When monoclinic TaLaO4 in P21/c, monoclinic (-0.5% uniaxial strain parallel to [010]) is calculated with r2SCAN, the calculated band gap Eg is 3.93 eV.

When Ge3Si3N8 in R-3m, rhombohedral is calculated with PET-OMAD-S+D3(BJ) (machine-learned potential), the c44 is 188.2 GPa, the Voigt-Reuss-Hill Poisson ratio ν_VRH is 0.193, the empirical Vickers hardness estimate is 31.51 GPa, the polycrystalline longitudinal sound velocity is 9.978 km s⁻¹, the polycrystalline transverse sound velocity is 6.155 km s⁻¹ and the ΘD (elastic) is 974.8 K.

When Al5Cu2Ni in Pmm2, orthorhombic is calculated with PBE (remark: doubtful: it includes the strain energy of another functional's geometry), the ΔEf is -0.17 eV atom⁻¹.

When wurtzite SiGe in P63mc is calculated with rVV10, the calculated band gap Eg is 0.44 eV. Measurements on Si0.5Ge0.5 (alloy, amorphous) find an optical gap of 1.43 eV (film, hydrogenated a-Si,Ge:H, about 50 at.% Ge, magnetron sputtered, Tauc plot).

When antiperovskite GaMn3C in Pm-3m, cubic (spin-unpolarized) is calculated with BLYP, the DOS near EF (about ±0.4 eV) is 1.536 states/eV per atom.

We ran PBE+D3(BJ) on Sn2ZnMgO6 in R3, rhombohedral (-1.2% (0001) biaxial strain) and found that its strain energy Es is 3.752 meV atom⁻¹ and its average in-plane normal stress (+ tensile, − compressive) is -4.251 GPa.

We ran SevenNet-l3i5 (machine-learned potential) on Al2O3 in R3m, rhombohedral and found that its wavenumber of the lowest-lying optical phonon at the Brillouin zone centre (negative if imaginary) is 215.7 cm^-1.

We ran PBEsol on TiZrPb2O6 in R3m, rhombohedral (-1.6% (0001) biaxial strain) and found that its volume per atom is 13.1 Å^3/atom.

When Cu2AgNi in R3m, rhombohedral is calculated with EAM (force field), the c44 is 26.20 GPa, the Voigt-Reuss-Hill Poisson ratio ν_VRH is 0.388, the polycrystalline longitudinal sound velocity is 4.114 km s⁻¹, the polycrystalline transverse sound velocity is 1.758 km s⁻¹ and the ΘD (elastic) is 249.4 K.

When AlB2-type TaB2 in P6/mmm (-0.75% biaxial strain in the (0001) plane) is calculated with PBE, the out-of-plane strain normal to (0001) is 0.663 %.

When MgSr3O4 in P4/mmm, tetragonal is calculated with r2SCAN, the bulk modulus B is 96 GPa.

We ran PBEsol on CdZn3O4 in Amm2 (remark: doubtful: the gap is so narrow that the bands may be inverted) and found that its hole effective mass mh* harmonically averaged over directions is 0.190 m_e.

When Ni2AsBr in P-4m2 (+2.4% uniaxial strain along [100]) is calculated with PBEsol, the length of lattice vector c is 6.634 Å, the crystal density is 6.255 g/cm^3, the nearest-neighbor distance averaged over all atoms is 2.302 Å, the minimum first-shell distance around Ni is 2.259 Å, the distance from nickel to the furthest atom in its first coordination sphere is 2.418 Å and the mean lateral strain ε_lat is -0.534 %.

When HfPbO3 in P4mm, tetragonal (at a pressure of 4 GPa) is calculated with WC, the calculated band gap Eg is 2.20 eV. In experiments on HfPbO3 (perovskite, Pbam) at ambient pressure, the band gap is 3.4 eV (optical measurement).

We ran GW (G₀W₀@PBE) on rock-salt BaTe in Fm-3m, cubic and found that its calculated band gap Eg is 2.48 eV.

We ran LDA on CuGaSeTe in P-3m1 and found that its DOS near EF (about ±0.2 eV) is 0.622 states/eV per atom.

When Ga3InSe3S in P3m1, trigonal (+1% (0001) biaxial strain) is calculated with optB88-vdW, the calculated min. direct gap is 0.449 eV.

When Ti2SiGe in P-6m2 (-2% biaxial strain in the (11-20) plane) is calculated with PBEsol, the mean Fermi velocity ⟨vF⟩ is 3.240 10⁵ m/s, the strain energy Es is 4.974 meV atom⁻¹ and the average in-plane normal stress (+ tensile, − compressive) is -2.095 GPa.

When a free-standing 2D crystal of VOBrI (same cell size and shape as NbOBrI) is calculated with PBE, the magnetization M is 0.25 Bohr magnetons per atom.

We ran HSE06 on a sheet of Bi2Te3 and found that its calculated min. direct gap is 1.651 eV.

We ran PBEsol on wurtzite CuH (-2% (10-10) biaxial strain) and found that its wavenumber of the lowest-lying optical phonon at the Brillouin zone centre (negative if imaginary) is 96.06 cm^-1.

When SrCo2As2 in I4/mmm (+6.75% shear strain between [001] and [110]) is calculated with PBEsol, the nearest-neighbor distance averaged over all atoms is 2.452 Å, the minimum first-shell distance around Co is 2.293 Å and the distance from cobalt to the furthest atom in its first coordination sphere is 2.315 Å.

When alpha-cristobalite GeO2 in P41212 (-1.2% biaxial strain in the (001) plane) is calculated with LDA, the calculated band gap Eg is 3.64 eV. Experimentally, unstrained GeO2 (rutile, P42/mnm) has a band gap of 4.6 eV (single crystal, spectroscopic ellipsometry).

We ran GW (G₀W₀@PBE) on HfCs2Cl3I3 in R3m, rhombohedral and found that its calculated min. direct gap is 4.989 eV.

When CuAlCl4 in P2/m is calculated with HSEsol, the calculated min. direct gap is 3.601 eV. In experiments on CuAlCl4 (P-42c), the optical gap is 4.3 eV (powder, diffuse reflectance edge).

We ran PBE+D3(BJ) on InGa3Se2S2 in P3m1 and found that its cell length a is 3.750 Å, its length of lattice vector c is 15.91 Å, its crystal density is 4.681 g/cm^3, its nearest-neighbor distance averaged over all atoms is 2.456 Å, its minimum first-shell distance around In is 2.505 Å and its distance from indium to the furthest atom in its first coordination sphere is 2.622 Å.

When NiCo3Si8 in C2/m, monoclinic (-1% (001) biaxial strain) is calculated with PBE, the volume per atom is 12.8 Å^3/atom.

When BaZrSe3 in Pnma is calculated with PBEsol, the ΘD (elastic) is 241.7 K.

When SnPb3C2Ge2 in P3m1 is calculated with PET-OMat-S (machine-learned potential), the ΔEf is 0.91 eV atom⁻¹.

When InS in P63/mmc, hexagonal (initialized in the wurtzite phase) is calculated with optB86b-vdW, the ΔEf is -0.42 eV atom⁻¹. When InS (Pnnm) is measured, the formation enthalpy is -33 kcal/mol (298 K).

We ran PBE on Hg4SeTe3 in R3m (+0.5% uniaxial strain along [0001]) and found that its strain energy Es is 0.126 meV atom⁻¹ and its uniaxial normal stress (compression negative) is 0.247 GPa.

When Ti4AlN3 in P63/mmc (+2% biaxial strain in the (0001) plane) is calculated with PBEsol, the out-of-plane strain normal to (0001) is -1.113 %.